{"formula": "(311)-oriented cubic Laves phase Fe2Y surface", "xc": "r2SCAN+rVV10", "WF [eV]": 3.4}
{"formula": "Ba2ZnSb2 (barium zinc antimonide)", "sg": "Ibam", "xc": "HSE06 with spin-orbit coupling where it matters, at 300 K", "m*_DOS,h (HSE06) [m₀]": 0.65}
{"formula": "Ag2O3 (silver(III) oxide)", "sg": "Fdd2", "case": "O monovacancy (V_O)", "xc": "the study of a defect (r2SCAN, against HSE06's band edges)", "defect formation energy at mid-gap under the most favorable growth conditions [eV]": 0.37}
{"formula": "(100)-oriented Ta4CN surface", "sg": "C2/m", "xc": "r2SCAN meta-GGA", "WF [eV]": 4.9}
{"formula": "monoclinic AlGaO3", "sg": "C2/m", "xc": "r2SCAN+rVV10", "remark": "with most of the surface rearranged", "elongation ratio of the Wulff shape": 1.14, "Wulff shape flatness": 1.23, "Wulff area ratio A_{hkl}/A_total for the dominant form [%]": 49, "Wulff-shape surface energy Σγ_hkl A_hkl/ΣA_hkl [J m-2]": 1.24, "formation energy ΔEf for a 5 nm crystallite [eV atom⁻¹]": -2.643, "sphericity Ψ of the equilibrium particle shape": 0.83}
{"formula": "spinel mercury chromite", "xc": "r2SCAN meta-GGA", "remark": "the magnetic order is undecided", "maximum on-site magnetic moment [μB]": 2.47, "magnetic polarization J [T]": 0.85, "energy gain of the FM state over the most stable alternative spin configuration [meV per magnetic atom]": -1, "lab value": "ordered moment = 1.74 μB (for Cr, assuming a single magnetic phase, at a low temperature, by neutron diffraction, on a polycrystal)"}
{"formula": "ilmenite-type MnNiO3", "xc": "r2SCAN meta-GGA", "elongation ratio of the Wulff shape": 1, "Wulff shape flatness": 1.56, "Wulff area ratio A_{hkl}/A_total for the dominant form [%]": 42, "Wulff-shape surface energy Σγ_hkl A_hkl/ΣA_hkl [J m-2]": 1.397, "formation energy ΔEf for a 5 nm crystallite [eV atom⁻¹]": -1.638, "sphericity Ψ of the equilibrium particle shape": 0.91}
{"formula": "La2NHCl2", "sg": "Ibam", "case": "H on the Cl site (H_Cl)", "xc": "r2SCAN, against HSE06's band edges", "depth of the donor charge transition level from the CBM [eV]": 2.14, "deepest defect level measured from the nearest band edge [eV]": 1.88}
{"formula": "HfZrC (hafnium zirconium carbide)", "sg": "Imma", "xc": "r2SCAN meta-GGA", "bulk modulus K [GPa]": 142}
{"formula": "(10-10)-oriented Ti3GeC2 MAX phase surface", "xc": "r2SCAN meta-GGA", "r2SCAN-calculated energy of nondissociative adsorption of H2 [eV]": -0.19}
{"formula": "cherepanovite (rhodium monoarsenide)", "xc": "the RPA on the rivals' mixture (on r2SCAN's orbitals)", "energy above the mixture of competing phases (RPA) [meV per atom]": 2}
{"formula": "LiScTe2", "sg": "P-3m1", "case": "(10-12) surface", "xc": "r2SCAN meta-GGA", "specific surface energy [J m-2]": 0.4}
{"formula": "V5Al2C3 (vanadium aluminum carbide)", "sg": "R-3m", "xc": "r2SCAN meta-GGA", "D_calc [g/cm3]": 5.08, "decomposition energy (negative if stable) [meV per atom]": 3, "cohesive energy [eV atom⁻¹]": 5.94, "N(EF) [per eV per atom]": 0.50}
{"formula": "(010)-oriented intermetallic La2Ru surface", "sg": "Pnma", "xc": "r2SCAN meta-GGA", "WF [eV]": 2.7}
{"formula": "TlYB2O6", "sg": "R-3", "case": "O monovacancy (V_O)", "xc": "r2SCAN, against HSE06's band edges", "depth of the donor charge transition level from the CBM [eV]": 1.67, "deepest defect level measured from the nearest band edge [eV]": 1.67}
{"formula": "intermetallic Ba3Ga5", "sg": "P63/mmc", "xc": "r2SCAN meta-GGA", "bulk modulus K [GPa]": 37}
{"formula": "Zn26AlS27 (zinc aluminum sulfide)", "sg": "F-43m", "xc": "r2SCANh", "cell volume per atom [Å^3/atom]": 20}
{"formula": "Cs6PdSn2", "sg": "R-3m", "case": "no spin", "xc": "r2SCAN meta-GGA", "E_form [eV atom⁻¹]": -0.1}
{"formula": "TiPdGe (titanium palladium germanide)", "sg": "Pnma", "case": "(112) surface", "xc": "r2SCAN meta-GGA", "specific surface energy [J m-2]": 1.8}
{"formula": "(001)-oriented Hf3BSe3 surface", "sg": "P21/m", "xc": "r2SCAN meta-GGA", "WF [eV]": 5.0}
{"formula": "orthorhombic palladium disulfide", "case": "neutral S monovacancy (V_S)", "xc": "r2SCAN meta-GGA", "M_tot(with vacancy) − M_tot(pristine) [μB]": 0.00}
{"formula": "Mg3BN3", "sg": "P63/mmc", "xc": "r2SCAN meta-GGA", "cell volume per atom [Å^3/atom]": 12, "lab value": "volume = 12.46 Å³/atom (diffraction)"}
{"formula": "CaTi2SnO6 (calcium titanium tin oxide)", "sg": "Amm2", "xc": "DFT (PBEsol)", "computed minimum direct band gap [eV]": 1.63}
{"formula": "Ba24Sc23AlO60", "sg": "Pm", "xc": "r2SCAN meta-GGA", "net magnetization [μB per atom]": 0.0}